{"formula": "Si₁₁C", "sg": "#8", "case": "neutral interstitial O atom (Oᵢ), 36-atom cell", "xc": "PBEsol", "N(E) within ~0.4 eV of E_F [states/eV per atom]": 0.099}
{"formula": "CrMoTe₄", "sg": "#187", "case": "neutral Cr vacancy (V_Cr), 24-atom cell", "xc": "rev-vdW-DF2", "average outward movement of the atoms coordinating the defect site [Å]": 0.019, "largest atomic shift in the host crystal [Å]": 0.147}
{"formula": "Ga₂InN₃", "sg": "#146", "case": "Al incorporated on the In sublattice (Al_In) (site 2 of 2), 1 in 4", "xc": "PBE", "energy of substitution [eV]": -3.26}
{"formula": "GeSiO₄", "sg": "#113", "case": "neutral Si vacancy (V_Si), 24-atom cell, from the pure elements", "xc": "MACE-MPA-0 (machine-learned potential)", "E_form [eV]": 13.56}
{"formula": "zinc blende BiGa", "case": "(1 1 0) slab, 13.4 Å film", "xc": "PBEsol", "E_surf [J/m²]": 0.42}
{"formula": "Te₂S", "sg": "#5", "case": "Sb incorporated on the Te sublattice (Sb_Te), 1 in 16", "xc": "LDA", "remark": "doubtful: it includes the strain energy of another functional's geometry", "energy of substitution [eV]": -0.07}
{"formula": "PbPd₂Y₂", "sg": "#127", "xc": "r²SCAN", "remark": "doubtful", "N(E) within ~0.2 eV of E_F [states/eV per atom]": 0.499}
{"formula": "shcherbinaite (V₂O₅)", "case": "(0 1 0) slab, 11.6 Å film", "xc": "PBE", "E_vac − E_CBM [eV]": 5.37, "experiment": "V2O5 (Pmmn): electron affinity = 6.46 eV"}
{"formula": "Al₄Ba", "sg": "#139", "case": "Si incorporated on the Al sublattice (Si_Al) (4-fold site), 3.12% Si", "xc": "PBEsol", "a-axis lattice constant [Å]": 4.521, "c lattice constant [Å]": 11.17, "average distance from the impurity site to the 4 nearest atoms [Å]": 2.631, "relative variation of the volume per atom [%]": -0.394}
{"formula": "ZrHfS₃Se", "sg": "#156", "case": "P incorporated on the Se sublattice (P_Se), 1 in 4", "xc": "PBE+D3(BJ)", "remark": "doubtful", "total magnetization of the cell [μB]": 0.313, "largest atomic spin magnetic moment [μB]": 0.048}
{"formula": "rutile VO2", "sg": "P42/mnm", "case": "(100) surface, 11.3 Å film", "xc": "LDA", "remark": "doubtful: it includes the strain energy of another functional's geometry", "E_surf [J/m²]": 1.14}
{"formula": "Sn2S3Se", "sg": "Cm", "case": "Cl substituting for S (site 5 of 6), 16.7% Cl", "xc": "rev-vdW-DF2", "theoretical widest gap in the density of states around E_F [eV]": 0.536, "theoretical electronic gap between occupied and empty levels [eV]": 0.000}
{"formula": "Al₂ScYN₄", "sg": "#166", "case": "neutral Al vacancy (V_Al), 32-atom cell", "xc": "PBEsol", "average outward movement of the atoms coordinating the defect site [Å]": 0.125, "largest atomic shift in the host crystal [Å]": 0.141}
{"formula": "Al₄SbPAs₂", "sg": "#6", "xc": "PET-OMAD-S (machine-learned potential)", "G_H [GPa]": 33.45, "isotropic Young's modulus in the Voigt–Reuss–Hill (VRH) scheme [GPa]": 85.65, "highest phonon frequency at q = 0 for the cell used in the calculation [cm⁻¹]": 390.8, "formation energy referenced to the Pmc21 phases of Al₂PAs and Al₂SbAs [meV atom⁻¹]": 24.50, "Poisson's ratio (Hill)": 0.280, "Vickers hardness predicted by an empirical model [GPa]": 5.051}
{"formula": "2H-SnS₂", "sg": "#164", "case": "nanosheet, 4 layers", "xc": "HSE06@PBE", "E_vac − E_VBM [eV]": 7.17, "experiment": "SnS2 (P-3m1): ionisation energy = 6.44 eV (single crystal, 300 K, slight surface contamination, possible band bending, XPS)"}
{"formula": "CdZn₃TeSe₃", "sg": "#160", "xc": "PET-OMAD-S (machine-learned potential)", "G_H [GPa]": 23.32, "isotropic Young's modulus in the Voigt–Reuss–Hill (VRH) scheme [GPa]": 61.38, "highest phonon frequency at q = 0 for the cell used in the calculation [cm⁻¹]": 201.8, "formation energy referenced to the P-43m phases of Zn₃CdTe₄ and Zn₃CdSe₄ [meV atom⁻¹]": 15.29, "Poisson's ratio (Hill)": 0.316, "longitudinal wave velocity of the polycrystalline aggregate [km/s]": 3.950}
{"formula": "HfZr2Se5Te", "sg": "Cm", "case": "sheet, 1 layer", "xc": "PBE+D3(BJ)", "mean nearest-neighbor separation [Å]": 2.694, "out-of-plane distance between the outermost atoms [Å]": 3.495, "a-axis lattice constant [Å]": 3.756, "lattice parameter b [Å]": 19.60}
{"formula": "SnSiO₄", "sg": "#113", "case": "(1 0 0) slab, 8.9 Å film", "xc": "HSE06@PBE", "E_vac − E_CBM [eV]": 5.27}
{"formula": "Ti2NbCN2", "sg": "Imm2", "case": "(010) surface, 6.4 Å film", "xc": "r²SCAN", "work function Φ [eV]": 3.11}
{"formula": "hexagonal-diamond Ge", "sg": "P63/mmc", "case": "(10-11) surface, 10.7 Å film, hydrogen-capped", "xc": "HSE06", "E_vac − E_VBM [eV]": 4.78}
{"formula": "Ti₃HfSi₄", "sg": "#6", "case": "W incorporated on the Hf sublattice (W_Hf), 1 in 4", "xc": "AM05", "remark": "doubtful: it includes the strain energy of another functional's geometry", "energy of substitution [eV]": 1.65}
{"formula": "wurtzite AlAs", "sg": "P63mc", "case": "(11-20) surface, 16.2 Å film", "xc": "PBE", "E_vac − E_VBM [eV]": 5.31, "experiment": "AlAs (F-43m): ionisation energy = 6 eV"}
{"formula": "KBi2", "sg": "Fd-3m", "case": "Sb substituting for Bi, 1 in 16", "xc": "LDA", "energy of substitution [eV]": 0.07}
{"formula": "Al₃Ga₃As₃Sb₂P", "sg": "#157", "xc": "PBEsol", "remark": "doubtful", "mean clamped-ion dielectric constant": 12.07, "long-wavelength refractive index n_∞ averaged over polarisation directions": 3.475}
{"formula": "NbTiO₄", "sg": "#30", "xc": "PBEsol", "theoretical E_g [eV]": 0.00}
{"formula": "Mo₂W₅C₇", "sg": "#8", "xc": "r2SCAN+D3(BJ)", "N(E) within ~0.4 eV of E_F [states/eV per atom]": 0.160}
{"formula": "luzonite-type Ga₃InP₄", "xc": "PET-MAD-S 1.6+D3(BJ) (machine-learned potential)", "mean atomic volume [A^3/atom]": 21.2}
{"formula": "SrGeMoO6", "sg": "P312", "case": "(11-20) surface, 5.2 Å film", "xc": "PET-OMat-S (machine-learned potential)", "E_surf [J/m²]": 0.43}
{"formula": "rutile NiF₂", "sg": "#136", "case": "neutral interstitial O atom (Oᵢ), 24-atom cell", "xc": "PBEsol", "total magnetization of the cell [μB]": 0.000, "largest atomic spin magnetic moment [μB]": 1.601}
{"formula": "hexagonal GdCl₃", "case": "(0001) slab, 8.1 Å film", "xc": "PBEsol", "largest atomic spin magnetic moment [μB]": 6.933}
{"formula": "SnBi", "case": "(100) film, about 9 Å thick, with Ge for the outermost Sn", "xc": "PBE", "theoretical E_g [eV]": 0.00}
{"formula": "cubic diamond (C)", "xc": "r²SCAN", "a-axis lattice constant [Å]": 3.563, "mass per unit volume [g/cm³]": 3.527, "mean nearest-neighbor separation [Å]": 1.543, "smallest separation between two non-hydrogen atoms [Å]": 1.543, "experiment": "a = 3.57 Å (diamond), density = 3.51 g/cm³ (cubic)"}